DFT results

When Ti2SnSrO6 (R3) (at 4 GPa) is calculated with SevenNet-l3i5 (machine-learned potential), the volume is 13.7 Å³/atom.
When MnRh2S4 (Fd-3m) is calculated with DD-r2SCANH, the theoretical smallest direct gap is 1.311 eV and the largest spin moment on one atom is 4.276 μB.
When BiAg3Se4 (Amm2) is calculated with r²SCAN, the volume is 26.1 Å³/atom.
When NbBiO4 (C2/c) is calculated with GGA-PBEsol, the theoretical smallest direct gap is 2.670 eV. Measurements on NbBiO4 (P-1) find a band gap of 3.36 eV (powder, diffuse reflectance).
We ran HLE17 on dry ice (CO2) (at 1 GPa) (remark: doubtful) and found that its hole mass (harmonic mean over directions) is 5.705 m_e.
We ran DFT-LDA on MnFeSe3 (P2_1/m) and found that its density of states within about 0.2 eV of the Fermi level is 0.961 states/eV per atom, its spin polarisation near the Fermi level is -33.81 % and its largest spin moment on one atom is 2.329 μB.
When Pd2PuSi2 (I4/mmm) (ε_biax = +2.4% in the (110) plane, all other strains zero) is calculated with HSE, the density of states within about 0.4 eV of the Fermi level is 0.491 states/eV per atom.
We ran ωB97X on CdCN2 (R-3m) (-1.6% equibiaxial strain in (0001)) and found that its theoretical smallest direct gap is 8.475 eV.